Calculated properties

1. corundum-type Ga2O3: MACE-MPA-0+D3(BJ) (machine-learned potential) volume 9.8 Å³ per atom [experiment: Ga2O3 (C2/m): volume = 10.44 Å³/atom (273 K, diffraction)]
2. orthorhombic In2PSb (Pmn2_1): PET-OMat-S+D3(BJ) (machine-learned potential) volume 29.9 Å³ per atom
3. TiF4 (I4/mmm): vdW-DF-cx volume 12.5 Å³ per atom
4. rhombohedral V3MoO6 (R3): PET-OMat-S (machine-learned potential) (remark: doubtful: it relaxed to a cell whose proportions differ from the given one's by over 8%) volume 11.2 Å³ per atom
5. tetragonal Sr2AsH (P4/mmm): MACE-MPA-0 (machine-learned potential) volume 26.3 Å³ per atom
6. tetragonal HfTiO4 (P4/nbm): PBEsol volume 10.2 Å³ per atom
7. cubic AgW3 (Fm-3m): SevenNet-0 (machine-learned potential) volume 16.5 Å³ per atom
8. cubic PdTe2 (Pa-3): PET-OMAD-S (machine-learned potential) volume 23.8 Å³ per atom [experiment: PdTe2 (P-3m1): volume = 23.90 Å³/atom (113 K, diffraction)]
9. cubic Sn (Ia-3): PBE volume 33.8 Å³ per atom [experiment: Sn (I41/amd): volume = 27.06 Å³/atom (298 K, diffraction)]
10. Al3GaP4 (Cm): PBEsol volume 20.4 Å³ per atom
11. Sc6YGa3N10 (Amm2): PET-MAD-S 1.6 (machine-learned potential) volume 11.2 Å³ per atom
12. cubic Ba2PbHfO6 (Fm-3m): PBEsol volume 14.9 Å³ per atom
13. c-ZrO2: PBEsol volume 10.8 Å³ per atom [experiment: volume = 11.34 Å³/atom (diffraction)]
14. monoclinic PtCoNi2Si4 (Pm): PBEsol volume 12.5 Å³ per atom
15. tetragonal LaPd2As2 (I4/mmm): SevenNet-0 (machine-learned potential) volume 20.0 Å³ per atom
16. monoclinic YSc2AlN4 (Cm): PBEsol volume 11.4 Å³ per atom
17. orthorhombic SnSi3 (Fmm2): PET-OMAD-S (machine-learned potential) volume 24.5 Å³ per atom
18. orthorhombic ZrTiSi2 (Pmc2_1): PET-OMat-S (machine-learned potential) volume 16.5 Å³ per atom
19. monoclinic Si2Ge (Pm): PBEsol volume 19.8 Å³ per atom
20. TaN (P63/mmc): PBEsol volume 10.5 Å³ per atom [experiment: volume = 9.89 Å³/atom (diffraction)]
21. rhombohedral CdSnSbBi (R3m): PBEsol volume 35.6 Å³ per atom
22. triclinic In3AlGa2P5As (P1): PBE volume 23.9 Å³ per atom
23. Sn4SeS3 (Pm-3m): PBEsol volume 24.3 Å³ per atom
24. diamond-cubic Ge: LDA volume 22.3 Å³ per atom [experiment: volume = 22.64 Å³/atom (298 K, diffraction)]
25. orthorhombic MoB4 (Immm): SevenNet-0 (machine-learned potential) volume 8.7 Å³ per atom
26. Zr3Si3N8 (Pm): LDA volume 13.2 Å³ per atom
27. NaCl-type CdTe: r2SCAN volume 28.2 Å³ per atom [experiment: CdTe (F-43m): volume = 34.01 Å³/atom (diffraction)]
28. rhombohedral InGaSeTe (R3m): PBE+D3(BJ) volume 29.6 Å³ per atom
29. B2 MgPd: EAM (force field) volume 18.0 Å³ per atom [experiment: volume = 15.19 Å³/atom (diffraction)]
30. trigonal Sr3Zn6AsP2Sb3 (P31m): PET-OMAD-S (machine-learned potential) volume 23.4 Å³ per atom
31. orthorhombic In3Al2As4P (Imm2): SevenNet-0 (machine-learned potential) volume 26.3 Å³ per atom
32. PdAuSn2 (P-3m1): PET-MAD-S 1.6 (machine-learned potential) volume 21.4 Å³ per atom